DFT results

## TiWC (P3m1, trigonal), at 5 GPa
r2SCAN results
remark: without LO-TO splitting
top zone-centre optical mode: 694 cm⁻¹

## CuZn2InSe4 (I-42m), at 1.5 GPa
PBE results
remark: without LO-TO splitting
top zone-centre optical mode: 216 cm⁻¹

## HfZr3S8 (P-4m2, tetragonal)
PBE results
remark: without LO-TO splitting
top zone-centre optical mode: 364 cm⁻¹

## wurtzite BAs (P63mc, hexagonal)
r2SCAN results
remark: without LO-TO splitting
top zone-centre optical mode: 710 cm⁻¹
experiment: BAs (zinc blende, F-43m): highest zone-centre phonon = 698 cm⁻¹ (single crystal, 294 K, Raman spectroscopy)

## In4SbAs2P (P-42m)
GFN1-xTB (tight binding) results
remark: without LO-TO splitting
top zone-centre optical mode: 318 cm⁻¹

## BiPb2TaO6 (Pmm2, orthorhombic)
PBEsol results
remark: without LO-TO splitting
top zone-centre optical mode: 817 cm⁻¹

## B6P (R-3m, rhombohedral), at 1.5 GPa
r2SCAN results
remark: without LO-TO splitting
top zone-centre optical mode: 1074 cm⁻¹

## Zn2BiBr (R-3m, rhombohedral)
PBE results
remark: without LO-TO splitting
top zone-centre optical mode: 128 cm⁻¹